1. trigonal Sr3Ta2TiO9 (#164), neutral Ti on the Sr site (site 2 of 2), 45-atom cell: HISS near-Fermi-level density of states (DOS, window half-width ≈ 0.4 eV) 0.177 states/eV per atom
2. cubic NaBi2 (#227), substitutional K on the Na site, 6.25% K: r2SCAN+D3(BJ) (remark: doubtful) near-Fermi-level density of states (DOS, window half-width ≈ 0.4 eV) 0.279 states/eV per atom
3. orthorhombic Y5Ni2As (#69): r2SCAN near-Fermi-level density of states (DOS, window half-width ≈ 0.4 eV) 0.815 states/eV per atom
4. tetragonal IrPdNi2Si2 (#99), neutral Pd on the Ni site, 24-atom cell: r2SCAN near-Fermi-level density of states (DOS, window half-width ≈ 0.4 eV) 0.361 states/eV per atom
5. tetragonal Sc5Pt4Ga (#123), substitutional Hg on the Ga site, 1 in 4: r2SCAN near-Fermi-level density of states (DOS, window half-width ≈ 0.4 eV) 0.562 states/eV per atom
6. Cr (Im-3m), Sb substituting for Cr, 1 in 32: AM05 near-Fermi-level density of states (DOS, window half-width ≈ 0.4 eV) 0.756 states/eV per atom
7. monoclinic Ba2Pt3 (#15), neutral vacancy on the Pt sublattice (site 2 of 2), 30-atom cell: r2SCAN+SOC near-Fermi-level density of states (DOS, window half-width ≈ 0.4 eV) 0.368 states/eV per atom
8. trigonal Ca2Pd9Sb4 (#164), neutral vacancy on the Ca sublattice, 45-atom cell: optB88-vdW near-Fermi-level density of states (DOS, window half-width ≈ 0.4 eV) 0.492 states/eV per atom
9. tetragonal PtPd9Ag2 (#123): PBEsol near-Fermi-level density of states (DOS, window half-width ≈ 0.4 eV) 1.335 states/eV per atom
10. orthorhombic Ba4Ag3Cu (#25): vdW-DF2 near-Fermi-level density of states (DOS, window half-width ≈ 0.4 eV) 0.781 states/eV per atom
11. Ti2V2AlN3 (P63/mmc), S substituting for N (next to 6 Ti), 16.7% S: HSEsol near-Fermi-level density of states (DOS, window half-width ≈ 0.4 eV) 0.395 states/eV per atom
12. rhombohedral Mg3Y2Cu (#166), substitutional Ag on the Cu site, 1 in 4: WC near-Fermi-level density of states (DOS, window half-width ≈ 0.4 eV) 0.965 states/eV per atom
13. tetragonal Ti3Pd5 (#123), substitutional In on the Ti site (next to 9 Pd and 5 Ti), 8.33% In: HISS near-Fermi-level density of states (DOS, window half-width ≈ 0.4 eV) 0.393 states/eV per atom
14. monoclinic Ta4Os3Ru (#5): r2SCAN near-Fermi-level density of states (DOS, window half-width ≈ 0.4 eV) 0.591 states/eV per atom, ΔH_mix relative to TaRu (Imma) and TaOs (Imma) -5.073 meV per atom
15. YPt2Zn (P4/mmm), neutral Zn-on-Y antisite, 32-atom cell: OFR2 near-Fermi-level density of states (DOS, window half-width ≈ 0.4 eV) 0.273 states/eV per atom
16. cubic SrMg4La (#216): r2SCAN+D3(BJ)-ATM near-Fermi-level density of states (DOS, window half-width ≈ 0.4 eV) 0.756 states/eV per atom
17. AlB2-type NbB2 (P6/mmm), Ba substituting for Nb, 1 in 8: r2SCAN near-Fermi-level density of states (DOS, window half-width ≈ 0.4 eV) 0.327 states/eV per atom
18. L10 CoPt: WC near-Fermi-level density of states (DOS, window half-width ≈ 0.4 eV) 1.177 states/eV per atom, spin polarization around the Fermi energy -57.54 %, largest single-site spin moment (m_max) 1.845 Bohr magnetons; vs expt.: ordered moment = 1.7 μB (for Co, on a powder)
19. tetragonal CeNiB4 (#139), neutral vacancy on the Ce sublattice (20-fold site), 24-atom cell: N12 near-Fermi-level density of states (DOS, window half-width ≈ 0.4 eV) 1.031 states/eV per atom
20. monoclinic TaPd7 (#12), neutral vacancy on the Pd sublattice (next to 10 Pd and 2 Ta), 32-atom cell: PBEsol near-Fermi-level density of states (DOS, window half-width ≈ 0.4 eV) 0.605 states/eV per atom
21. tetragonal Fe2CoNi9 (#123), substitutional Al on the Co site, 1 in 4: r2SCAN near-Fermi-level density of states (DOS, window half-width ≈ 0.4 eV) 0.722 states/eV per atom, spin polarization around the Fermi energy -60.74 %, net magnetic moment of the simulation cell (spin only) 55.34 Bohr magnetons, largest single-site spin moment (m_max) 3.192 Bohr magnetons
22. orthorhombic Zr5Ru6Al (#71), neutral vacancy on the Zr sublattice (site 1 of 3), 24-atom cell: rev-vdW-DF2 near-Fermi-level density of states (DOS, window half-width ≈ 0.4 eV) 0.546 states/eV per atom
23. tetragonal AgCu2MnSe4 (#121), substitutional Pb on the Mn site, 1 in 4: PBEsol near-Fermi-level density of states (DOS, window half-width ≈ 0.4 eV) 0.565 states/eV per atom, spin polarization around the Fermi energy 27.47 %, net magnetic moment of the simulation cell (spin only) 5.961 Bohr magnetons, largest single-site spin moment (m_max) 2.913 Bohr magnetons
24. Nb8CN3 (P-3m1), neutral C-on-N antisite (site 2 of 2), 48-atom cell: PBEsol near-Fermi-level density of states (DOS, window half-width ≈ 0.4 eV) 0.412 states/eV per atom